compound  symmetry  system  functional  remark  result  experimental value
tetragonal Ba2Sc2O5  #123  -  DFT (PBEsol)  doubtful  m_h* (harmonic average over directions) 1.163 m0  -
monoclinic B2S2O9  #5  -  mTASK  -  m_h* (harmonic average over directions) 2.924 m0  -
tetragonal MgCd4S4Te  #119  -  DFT (PBEsol)  doubtful  m_h* (harmonic average over directions) 0.551 m0  -
BeZn4Se5  I-4  on the lattice of BeCd4Se5  PBEsol+D3(BJ)  -  m_h* (harmonic average over directions) 0.229 m0  -
Al7PAs2Sb4  R3m  at 6 GPa  DFT (PBEsol)  -  m_h* (harmonic average over directions) 0.285 m0  -
Mg2Pb3S3Se2  R-3m  -  DFT (PBEsol)  -  m_h* (harmonic average over directions) 0.230 m0; optical transition energy (median) 3.533 eV  -
tetragonal Bi2O2Se  #139  -  PBEsol+D3(BJ)  -  m_h* (harmonic average over directions) 0.466 m0  hole mass = 2.41 m_e (single crystal, longitudinal, ARPES)
trigonal Ga4Al4TeSe7  #156  +1.5% equibiaxial strain in (0001), other strain components zero  rev-vdW-DF2  -  m_h* (harmonic average over directions) 0.284 m0; total energy per atom referenced to zero strain 3.676 meV/atom; direction-averaged in-plane stress σ_ip (positive for tension) 1.560 GPa  -
monoclinic C4H3RuO4P  #9  -  HSE06+D3  doubtful  m_h* (harmonic average over directions) 7.941 m0  -
rhombohedral Ag3AsO3  #161  +1.5% equibiaxial strain in (0001), other strain components zero  DFT (r2SCAN)  -  m_h* (harmonic average over directions) 1.113 m0; total energy per atom referenced to zero strain 2.748 meV/atom; direction-averaged in-plane stress σ_ip (positive for tension) 2.257 GPa  -
C3H9ClGe  P21/m  at 4 GPa  GLLB-SC  -  m_h* (harmonic average over directions) 1.471 m0  -
rhombohedral Ti5Pt4NiGe5  #160  P = 6 GPa  revTPSS  -  m_h* (harmonic average over directions) 0.851 m0  -